Nb2CP [P63/mmc] | GGA-PBEsol | a-axis length: 3.266 Å | c: 11.54 Å | ρ: 7.126 g cm⁻³ | nearest-neighbor distance averaged over all atoms: 2.297 Å [measured: a = 3.28, c = 11.5 Å (powder), density 7.09 g/cm³ (theoretical density from lattice parameters)]
rock-salt BaTe [Fm-3m] | MACE-MPA-0 (machine-learned potential) | cell volume per atom: 44.4 A^3/atom [measured: volume 42.62 Å³/atom (diffraction)]
CrB-type CaSi | GGA-PBEsol | S-wave velocity of the polycrystalline material: 4.086 km/s | θD from the mean sound velocity: 472.2 K
intermetallic NiAgIr2 [P4/mmm, No. 123], on the lattice of NiAgCu2 | LDA | net spin moment: 0.00 μ_B/atom
intermetallic LaIn3 [Pm-3m, No. 221] | LDA | enthalpy of formation: -0.55 eV/atom [measured: formation enthalpy -209 kJ/mol (AuCu3 type, 298 K, calorimetry)]
half-Heusler HfPdSn | GGA-PBEsol | direction-averaged hole mass mh (harmonic mean): 0.505 mₑ
calcium zinc nitride CaZn2N2 [P-3m1, No. 164] | GGA-PBEsol | calculated band gap: 0.80 eV [measured: band gap 1.9 eV (crystalline CaZn2N2, powder, 300 K, optical absorption)]
lithium iodide LiI [P63/mmc, No. 194] | PBE+D3(BJ) (remark: doubtful: it includes the strain energy of another functional's geometry) | energy difference ΔE vs. the rock salt (B1) structure: -11.79 meV/atom
AlB2-type YB2 [P6/mmm, No. 191] | GGA-PBEsol | θD from the mean sound velocity: 801.6 K
InB3N4 [P-43m, No. 215] | r²SCAN (remark: without LO-TO splitting) | highest phonon wavenumber at q = 0 (without LO–TO splitting): 1016 cm⁻¹
sodium zinc arsenide NaZnAs [P4/nmm, No. 129] | GGA-PBEsol | lowest zone-center optical phonon frequency (negative if imaginary): 51.07 cm⁻¹ | lattice thermal conductivity (κxx + κyy + κzz)/3 at 300 K: 2.571 W/m·K | phonon thermal conductivity κph in the plane normal to c at 300 K: 3.063 W/m·K | lattice thermal conductivity κL along c at 300 K: 1.586 W/m·K | average κL at 300 K (isotopically pure): 2.583 W/m·K
intermetallic Ni3Pb [Pm-3m, No. 221] | GGA-PBEsol | isotropic shear modulus μ (Hill approximation): 72.33 GPa | VRH-averaged elastic modulus E: 189.8 GPa | elastic stiffness c11: 241.7 GPa | elastic stiffness c12: 132.1 GPa | elastic stiffness c44: 87.10 GPa | Hill-averaged Poisson ratio: 0.312
intermetallic Li2AuSn [F-43m, No. 216] | r²SCAN | cell volume per atom: 17.1 A^3/atom [measured: volume 16.68 Å³/atom (diffraction)]
MgSc3B8 [P6/mmm] | PET-OMAD-S (machine-learned potential) | elastic stiffness c44: 142.6 GPa | frequency of the highest optical mode at Γ in the computed cell: 764.8 cm⁻¹ | formation energy referenced to the P6/mmm phases of MgB2 and ScB2: 9.478 meV/atom | Hill-averaged Poisson ratio: 0.124 | longitudinal sound speed in the polycrystalline material: 10.61 km/s | S-wave velocity of the polycrystalline material: 6.947 km/s
tungsten molybdenum carbide WMoC [I-4m2, No. 119] | LDA | enthalpy of formation: -0.09 eV/atom
L12 Au3Ag [Pm-3m] | LDA (remark: doubtful) | density of electronic states g(E) within roughly 0.2 eV on either side of the Fermi level: 0.326 states/eV per atom
intermetallic WMoIrCu [Pmm2, No. 25] | r²SCAN (remark: without LO-TO splitting) | highest phonon wavenumber at q = 0 (without LO–TO splitting): 243 cm⁻¹
lutetium gold germanide LuAuGe [P63mc, No. 186], at 4 GPa | GGA-PBEsol (remark: doubtful) | resistivity ρ at 300 K: 61.9 μΩ·cm [measured: LuAuGe (P63mc) at ambient pressure: resistivity 90 μΩ cm (polycrystal, 300 K)]
ScInN2 [P4/mmm] | GGA-PBEsol | enthalpy of formation: -0.91 eV/atom
sodium lithium fluoride Na2LiF3 [Immm, No. 71] | GGA-PBEsol | cell volume per atom: 11.0 A^3/atom
D022 TiAl3 | r²SCAN | phonon-limited in-plane resistivity ρab at 300 K: 9.278 μΩ·cm | c-axis ρe-ph at 300 K: 10.11 μΩ·cm | electron-phonon mass enhancement parameter λ: 0.169 | electronic mean free path ℓ at 300 K: 15.98 nm [measured: TiAl3 (I4/mmm): resistivity 20 μΩ cm (film, approximate value)]
zirconium tungsten silicide ZrWSi [P3m1, No. 156] | GGA-PBEsol (remark: without LO-TO splitting) | highest phonon wavenumber at q = 0 (without LO–TO splitting): 427 cm⁻¹
orthorhombic OsB2, +1.2% biaxial strain in the (010) plane | GGA-PBEsol | electron-phonon mass enhancement parameter λ: 0.474 | electronic mean free path ℓ at 300 K: 6.557 nm [measured: unstrained OsB2 (orthorhombic, Pmmn): electron–phonon coupling constant 0.41 (ceramic, by McMillan's formula, heat capacity and Tc)]
hafnium niobium nitride HfNbN [P3m1, No. 156], on the lattice of HfMoN | GGA-PBEsol | density of electronic states g(E) within roughly 0.2 eV on either side of the Fermi level: 0.262 states/eV per atom | Fermi-surface average of vF: 3.632 10⁵ m/s | orientationally averaged unscreened plasma frequency: 2.770 eV | free-carrier plasma energy in the ab plane: 2.675 eV | c-axis unscreened plasma energy: 2.951 eV | mean ρ0 × λ over crystal directions: 28.88 10⁻¹⁶ Ω m²